Calculated properties

formula & space group & system & experiment & method & result \\
\hline
orthorhombic NiSeO$_{4}$ & Cmcm & - & - & hybrid DFT (HSE06) & calculated min. direct gap 4.74 eV; calculated band gap in the presence of spin-orbit coupling 4.36 eV \\
hexagonal YCo$_{3}$B$_{2}$ & P6/mmm & spin-paired calculation & YCo3B2 (P6/mmm): volume 11.11 Å³/atom (diffraction) & DFT (r2SCAN) & cell volume per atom 10.7 Å³/atom \\
Mg6PtO8 & Cmcm & ion: Cu, by: interstitial, directions: 1 & - & HSE06 (on a learned potential's structures, which DFT didn't relax again where its forces were small, with any size correction from that potential's own relaxations, and in HSE06's lattice) & HSE06 diffusion barrier for interstitial copper along the most favourable path 4.43 eV \\
monoclinic LiAgP$_{2}$S$_{6}$ & C2/m & - & - & r2SCAN+rVV10 & calculated density 2.96 g/cm^3; decomposition energy ΔE$_{d}$ (compound minus competing phases) 8 meV per atom; cohesive energy E$_{c}$ 3.49 eV/atom \\
Ti5N6 & P3 & - & - & revTPSS & total magnetic moment per atom 0.00 Bohr magnetons per atom \\
KAl2O2N & Amm2 & - & - & r2SCAN+rVV10 & cell volume per atom 12.4 Å³/atom \\
orthorhombic TiWO$_{5}$ & Pnma & - & - & r2SCAN+U & total magnetic moment per atom 0.00 Bohr magnetons per atom \\
SnB3O6 & P21/c & - & - & DFT (r2SCAN) & calculated density 3.06 g/cm^3; decomposition energy ΔE$_{d}$ (compound minus competing phases) 101 meV per atom; cohesive energy E$_{c}$ 6.12 eV/atom \\
cubic SiTe$_{2}$ & I2$_{1}$3 & - & - & hybrid DFT (HSE06) & calculated energy gap 2.10 eV \\
monoclinic LiCuSi$_{2}$B$_{12}$ & Cc & - & - & DFT (r2SCAN) & calculated density 3.01 g/cm^3; decomposition energy ΔE$_{d}$ (compound minus competing phases) 28 meV per atom; cohesive energy E$_{c}$ 5.67 eV/atom \\
orthorhombic RbGaC$_{9}$Te$_{2}$ & Fmmm & - & - & DFT (r2SCAN) & cell volume per atom 19.4 Å³/atom \\
monoclinic Y$_{4}$Pt$_{9}$Al$_{24}$ & C2/m & (001) surface & - & RPBE & CO adsorption energy using the revised PBE functional of Hammer, Hansen and Nørskov -0.55 eV \\